Calculated properties

In the lab, NaFeS2 (I222) shows a volume of 22.84 Å³/atom (diffraction). With GGA-PBEsol, we obtain for NaFeS2 (P41212) an atomic volume of 21.0 Å³ per atom.
Calculations on CsRbBr2 (P-3m1) with r²SCAN yield an atomic volume of 45.0 Å³ per atom.